First-principles data

Experiment gives NiSb (P63/mmc) a = 3.938 Å (breithauptite, NiAs type, X-ray diffraction) and a density of 8.639 g/cm³ (breithauptite, X-ray density). Calculations on NiAs-type NiSb with DFT-PBEsol yield a unit-cell edge length a of 3.914 Å, a unit-cell edge length c of 5.078 Å, a D_calc of 8.896 g/cm^3, a mean NN distance of 2.565 Å and a minimum distance from Ni to any other atom of 2.539 Å.
Calculations on OsPAs (Pmn21) (at 2 GPa) with DFT-PBE yield a unit-cell edge length a of 2.983 Å, a unit-cell edge length b of 5.298 Å, a unit-cell edge length c of 6.075 Å, a D_calc of 10.24 g/cm^3, a mean NN distance of 2.354 Å and a shortest Os–X distance (X in the first shell) of 2.340 Å.
With DFT-PBE, we obtain for PdAuSn₂ (P3̄m1) (uniaxially strained by -1.5% along [0001]) a unit-cell edge length a of 4.262 Å, a unit-cell edge length c of 5.593 Å, a D_calc of 10.21 g/cm^3, a mean NN distance of 2.789 Å, a shortest Pd–X distance (X in the first shell) of 2.786 Å and a first-shell Pd bond distance (max.) of 2.797 Å.
With DFT-PBEsol, we obtain for YZrPt4 (F-43m) (at 5 GPa) a unit-cell edge length a of 7.456 Å, a D_calc of 15.39 g/cm^3, a mean NN distance of 2.786 Å, a shortest Zr–X distance (X in the first shell) of 3.091 Å, a first-shell Zr bond distance (max.) of 3.229 Å and a change in cell volume of -2.294 %.
With DFT-PBEsol, we obtain for FeRu (R3̄m) (remark: not the ground state) a unit-cell edge length a of 2.598 Å, a unit-cell edge length c of 12.48 Å, a D_calc of 10.71 g/cm^3 and a mean NN distance of 2.565 Å.
Calculations on Zn₂As₂O₇ (C2/m) ((010) plane strained biaxially by -2%) with DFT-r2SCAN yield a unit-cell edge length a of 6.518 Å, a unit-cell edge length b of 8.696 Å, a unit-cell edge length c of 4.711 Å, a D_calc of 5.040 g/cm^3, a mean NN distance of 1.748 Å and a shortest O–X distance (X in the first shell) of 1.683 Å.
Experimentally, PbNb2O6 (phase not stated) has a density of 6.6 g/cm³ (298 K). Calculations on PbNb₂O₆ (R3) with DFT-PBE yield a unit-cell edge length a of 10.63 Å, a unit-cell edge length c of 11.81 Å, a D_calc of 6.327 g/cm^3 and a mean NN distance of 1.972 Å.
With DFT-PBEsol, we obtain for In₂Ga₅N₇ (I4̄m2) a unit-cell edge length a of 3.267 Å, a unit-cell edge length c of 32.66 Å, a D_calc of 6.444 g/cm^3 and a mean NN distance of 1.984 Å.
In the lab, LiGaO2 (orthorhombic, class 2mm, Pna21) shows a density of 4.19 g/cm³. With DFT (LDA), we obtain for LiGaO₂ (P6₃/mmc) a unit-cell edge length a of 2.963 Å, a unit-cell edge length c of 11.05 Å, a D_calc of 4.295 g/cm^3 and a mean NN distance of 1.805 Å.
With DFT-PBEsol, we obtain for Sr₂HfSnO₆ (I4/m) ((001) plane strained biaxially by -1%) a unit-cell edge length a of 5.641 Å, a unit-cell edge length c of 8.271 Å, a D_calc of 7.172 g/cm^3, a mean NN distance of 2.155 Å, a shortest O–X distance (X in the first shell) of 2.043 Å and a first-shell O bond distance (max.) of 2.073 Å.
Experimentally, MgSb2O6 (P42/mnm) has a = 4.68, c = 9.21 Å (byströmite, tapiolite type) and a density of 5.99 g/cm³ (byströmite, calculated from X-ray cell). Calculations on byströmite (MgSb₂O₆) with DFT-PBE yield a unit-cell edge length a of 4.727 Å, a unit-cell edge length c of 9.380 Å, a D_calc of 5.764 g/cm^3, a mean NN distance of 2.017 Å, a shortest Sb–X distance (X in the first shell) of 2.007 Å and a first-shell Sb bond distance (max.) of 2.023 Å.
Calculations on Ta₂NbRu₃ (P4/mmm) with DFT-PBEsol yield a unit-cell edge length a of 3.040 Å, a unit-cell edge length c of 10.12 Å, a D_calc of 13.46 g/cm^3, a mean NN distance of 2.685 Å, a shortest Ru–X distance (X in the first shell) of 2.636 Å and a first-shell Ru bond distance (max.) of 3.206 Å.
Calculations on Al₆PAs₅ (P3m1) with DFT-PBEsol yield a unit-cell edge length a of 3.993 Å, a unit-cell edge length c of 19.55 Å, a D_calc of 3.491 g/cm^3 and a mean NN distance of 2.435 Å.
With DFT-PBE, we obtain for HfZrGe₂O₈ (I4̄) a unit-cell edge length a of 4.911 Å, a unit-cell edge length c of 10.65 Å, a D_calc of 7.021 g/cm^3, a mean NN distance of 1.862 Å, a shortest Ge–X distance (X in the first shell) of 1.804 Å and a first-shell Ge bond distance (max.) of 1.806 Å.
With DFT-PBE, we obtain for K₂ZnZrO₄ (F4̄3m) (under 3 GPa) a unit-cell edge length a of 8.820 Å, a D_calc of 2.893 g/cm^3, a mean NN distance of 2.337 Å, a shortest O–X distance (X in the first shell) of 1.891 Å, a first-shell O bond distance (max.) of 1.928 Å and a change in cell volume of -4.389 %.
Calculations on SnGe₂Se₃ (P3̄m1) with DFT-PBE yield a unit-cell edge length a of 4.094 Å, a unit-cell edge length c of 10.06 Å, a D_calc of 5.694 g/cm^3, a mean NN distance of 2.876 Å, a shortest Sn–X distance (X in the first shell) of 2.996 Å and a first-shell Sn bond distance (max.) of 2.996 Å.
With DFT-PBEsol, we obtain for KTiOSe (Pmm2) (-0.75% biaxial strain in the (100) plane) a unit-cell edge length a of 3.500 Å, a unit-cell edge length b of 4.215 Å, a unit-cell edge length c of 6.186 Å, a D_calc of 3.310 g/cm^3, a mean NN distance of 2.229 Å and a shortest O–X distance (X in the first shell) of 1.914 Å.
Measurements on ScAg (Pm-3m) find a = 3.412 Å (CsCl type, 298 K). Calculations on CsCl-type ScAg with DFT-PBEsol yield a unit-cell edge length a of 3.383 Å, a D_calc of 6.555 g/cm^3 and a mean NN distance of 2.930 Å.
Calculations on MnFePdNi₅ (P4/mmm) ((001) plane strained biaxially by -0.75%) with DFT-PBEsol yield a unit-cell edge length a of 3.551 Å, a unit-cell edge length c of 7.145 Å, a D_calc of 9.412 g/cm^3, a mean NN distance of 2.493 Å, a shortest Mn–X distance (X in the first shell) of 2.487 Å and a first-shell Mn bond distance (max.) of 2.511 Å.
Calculations on Hf₃Al₃C₅ (P6₃/mmc) ((0001) plane strained biaxially by +0.5%) with DFT-PBE yield a unit-cell edge length a of 3.345 Å, a unit-cell edge length c of 27.42 Å, a D_calc of 8.457 g/cm^3, a mean NN distance of 2.139 Å, a shortest Hf–X distance (X in the first shell) of 2.287 Å and a first-shell Hf bond distance (max.) of 2.472 Å.
In experiments on TiSi (Pnma), a = 6.55, b = 3.64, c = 4.99 Å (published cell of synthetic TiSi, on the paper's own axes). In experiments on unstrained TiSi (yeite, FeB type, Pnma), the density is 4.24 g/cm³ (single crystal, calculated from EBSD cell and empirical formula). With DFT-PBEsol, we obtain for B27 TiSi ((010) plane strained biaxially by +1.5%) a unit-cell edge length a of 6.549 Å, a unit-cell edge length b of 3.585 Å, a unit-cell edge length c of 5.039 Å, a D_calc of 4.265 g/cm^3, a mean NN distance of 2.479 Å and a shortest Ti–X distance (X in the first shell) of 2.565 Å.
With DFT-r2SCAN, we obtain for WMoGe₂Si₂ (Cm) ((010) plane strained biaxially by +1.2%) a unit-cell edge length a of 8.747 Å, a unit-cell edge length b of 3.247 Å, a unit-cell edge length c of 6.609 Å, a D_calc of 9.197 g/cm^3, a mean NN distance of 2.636 Å and a shortest Si–X distance (X in the first shell) of 2.629 Å.
Calculations on AgLiTaNbO₆ (R3) with DFT-PBE yield a unit-cell edge length a of 5.430 Å, a unit-cell edge length c of 14.06 Å, a D_calc of 6.724 g/cm^3, a mean NN distance of 1.980 Å, a shortest Li–X distance (X in the first shell) of 2.159 Å and a first-shell Li bond distance (max.) of 2.323 Å.
Calculations on ZrSiC₂ (Cm) (uniaxially strained by -3% along [001]) with DFT-PBE yield a unit-cell edge length a of 27.33 Å, a unit-cell edge length b of 3.272 Å, a unit-cell edge length c of 5.395 Å, a D_calc of 4.933 g/cm^3, a mean NN distance of 1.983 Å and a shortest Si–X distance (X in the first shell) of 1.798 Å.